Simulation summary

SnCu₂ intermetallic (I4/mmm) by DFT (r2SCAN) -> computed VBM–CBM gap 0.00 eV
AlBP₂ (R3m), (112̄0) biaxial strain, ε = -1% by GLLB-SC -> computed VBM–CBM gap 0.86 eV
KLiSe (P4/nmm), on the lattice of KLiTe by GW (G0W0 from PBEsol) -> computed VBM–CBM gap 3.29 eV
Heusler AlPd₂Hf (Fm3̄m) by DFT (LDA) -> computed VBM–CBM gap 0.00 eV; vs experiment: band gap = 0 eV (L2_1, a metal, no gap)
TaSiC₂ (P3m1) by WC -> computed VBM–CBM gap 0.00 eV
AgCs₂SbCl₆ double perovskite, (111) biaxial strain, ε = +2.4% by WC -> computed VBM–CBM gap 1.05 eV
2H-SiC (P63mc), +3% biaxial strain in the (0001) plane, other dimensions held by DFT-PBEsol -> computed VBM–CBM gap 2.27 eV; vs experiment: unstrained SiC (2H, P63mc): band gap = 3.33 eV (indirect, exciton gap)
LiNO₃ (R3̄c), (0001) biaxial strain, ε = +1.6% by HSE06@PBE -> computed VBM–CBM gap 5.25 eV
w-BN (P6₃mc), external pressure of 3 GPa by GW (G0W0 from PBE) -> computed VBM–CBM gap 6.71 eV; vs experiment: BN (phase not stated) at ambient pressure: band gap = 6.0 eV
rhodium oxide (RhO₂) (P4₂/mnm), (110) biaxial strain, ε = -3% by DFT-PBE -> computed VBM–CBM gap 0.00 eV
indium antimonide (InSb) by revTPSS -> computed VBM–CBM gap 0.00 eV; vs experiment: band gap = 0.18 eV (sphalerite, at Γ)
CsCl-type AlRu by LDA (VWN) -> computed VBM–CBM gap 0.00 eV; vs experiment: band gap = 0 eV (metallic, no gap)
zinc oxide (ZnO), external pressure of 8 GPa by HSE06@PBE -> computed VBM–CBM gap 2.69 eV; vs experiment: ZnO (wurtzite, P63mc) at ambient pressure: band gap = 3.35 eV (300 K, direct)
Li₂AuIn intermetallic (F4̄3m) by revTPSS -> computed VBM–CBM gap 0.00 eV
NaNCSe (R3m) by HSE06@PBE -> computed VBM–CBM gap 4.11 eV
ScAlN2 (P-4m2), -0.75% biaxial strain in the (100) plane by DFT (LDA) -> computed VBM–CBM gap 2.02 eV